## NaPb (space group P4/mmm)
r2SCAN results
V/N: 27.8 Å³ per atom
expt.: NaPb (I41/acd): volume 31.04 Å³/atom (diffraction)

## NbMoN2 (space group #187)
MACE-MPA-0 (machine-learned potential) results
V/N: 10.6 Å³ per atom

## zinc-blende CdTe (space group F-43m), -1.5% uniaxial strain along [111]
PET-MAD-S 1.6 (machine-learned potential) results
V/N: 35.0 Å³ per atom
expt.: unstrained CdTe (F-43m): volume 34.01 Å³/atom (diffraction)

## Cd5HgZn2Se8 (space group #156), uniaxially strained by -2% along [0001]
PBE results
V/N: 28.2 Å³ per atom